{"formula": "MgZn2S2Se", "sg": "Imm2", "xc": "SOGGA", "volume [Å³/atom]": 21.2}
{"formula": "Sn3S5Se", "sg": "Cm, monoclinic", "xc": "PET-MAD-S 1.6+D3(BJ) (machine-learned potential)", "volume [Å³/atom]": 23.4}
{"formula": "Ca2Cu3Ga", "sg": "P63/mmc", "xc": "PET-MAD-S 1.6 (machine-learned potential)", "volume [Å³/atom]": 17.7}
{"formula": "Nb10MoW", "sg": "C2/m, monoclinic", "xc": "PET-MAD-S 1.6 (machine-learned potential)", "volume [Å³/atom]": 17.8}
{"formula": "Hf3Ru3Ge2Si", "sg": "P-62m, hexagonal", "xc": "r2SCAN", "volume [Å³/atom]": 15.9}
{"formula": "LaPt2SnP", "sg": "P4/nmm, tetragonal", "xc": "PBEsol", "volume [Å³/atom]": 20.0}
{"formula": "Zr3TaAl2C2", "sg": "Cm", "xc": "SevenNet-0 (machine-learned potential)", "volume [Å³/atom]": 16.8}
{"formula": "Pb3SnSe4", "sg": "C2/m, monoclinic", "xc": "r²SCAN+rVV10", "volume [Å³/atom]": 28.4}
{"formula": "DyAl3", "sg": "Pm-3m, cubic", "xc": "r2SCAN", "volume [Å³/atom]": 19.0}
{"formula": "Zr2TeSe", "sg": "Amm2, orthorhombic", "xc": "PBEsol", "volume [Å³/atom]": 21.3}
{"formula": "BaIr", "sg": "Pnma, orthorhombic", "xc": "PET-OMat-S (machine-learned potential)", "volume [Å³/atom]": 31.3}
{"formula": "La7LuSi8O28", "sg": "P1", "xc": "r2SCAN", "volume [Å³/atom]": 13.5}
{"formula": "V2CdBr6", "sg": "C2/m, monoclinic", "xc": "r²SCAN+D3(BJ)-ATM", "remark": "not the ground state", "volume [Å³/atom]": 27.0}
{"formula": "Zr4AuIn3", "sg": "P4/mmm", "xc": "PBEsol", "volume [Å³/atom]": 20.6}
{"formula": "YZrTiNi9", "sg": "R3m", "xc": "N12", "volume [Å³/atom]": 12.9}
{"formula": "BaPdSe2", "sg": "Cmcm, orthorhombic", "xc": "WC", "volume [Å³/atom]": 27.9}
{"formula": "RbK2I3", "sg": "Immm", "xc": "vdW-DF3-opt1", "volume [Å³/atom]": 43.6}
{"formula": "cubic BaSi2", "experiment": "BaSi2 (P-3m1): volume 25.20 Å³/atom (diffraction)", "xc": "HSE06", "volume [Å³/atom]": 25.2}
{"formula": "Au5Ag2", "sg": "C2/c, monoclinic", "xc": "PBEsol", "volume [Å³/atom]": 16.9}
{"formula": "GaBP2", "sg": "Cmmm, orthorhombic", "xc": "r²SCAN-L", "volume [Å³/atom]": 16.6}
{"formula": "In2FeCo9N3", "sg": "P-3m1, trigonal", "xc": "r2SCAN", "volume [Å³/atom]": 10.9}
{"formula": "La2ZrScBiSb", "sg": "Imm2", "xc": "vdW-DF-cx", "volume [Å³/atom]": 28.5}
{"formula": "NiPbF6", "sg": "R-3", "experiment": "volume 13.71 Å³/atom (diffraction)", "xc": "PBEsol", "volume [Å³/atom]": 13.6}
{"formula": "Mg2LaAu4Zn", "sg": "R-3m", "xc": "r2SCAN", "volume [Å³/atom]": 20.1}